Simulation summary

When Sn2IF3 in Cmcm is calculated with r2SCAN, the mean atomic volume is 23.0 Å³/atom. In experiments on it, the volume is 22.97 Å³/atom (diffraction).

When Sr5(AsO4)3F in P63/m is calculated with r2SCAN, the mean atomic volume is 15.3 Å³/atom. In experiments on it, the volume is 15.22 Å³/atom (294 K, diffraction).

We ran r2SCAN+rVV10 on rhombohedral TiP$_{2}$Se$_{6}$ in #146 and found that its mean atomic volume is 25.7 Å³/atom.

We ran r2SCAN+rVV10 on tetragonal Al$_{2}$TeSe$_{2}$ in #109 and found that its mean atomic volume is 28.2 Å³/atom.

When monoclinic BiLaSr$_{2}$O$_{6}$ in #14 is calculated with r2SCAN, the mean atomic volume is 15.9 Å³/atom.

When LiCrS2 in P-3m1 is calculated with r2SCAN, the mean atomic volume is 15.8 Å³/atom. As measured, it has a volume of 15.57 Å³/atom (diffraction).

When Lu2S3 in R-3c is calculated with r2SCAN, the mean atomic volume is 23.7 Å³/atom.

When TaRuAs in F-43m is calculated with r2SCAN, the mean atomic volume is 17.4 Å³/atom.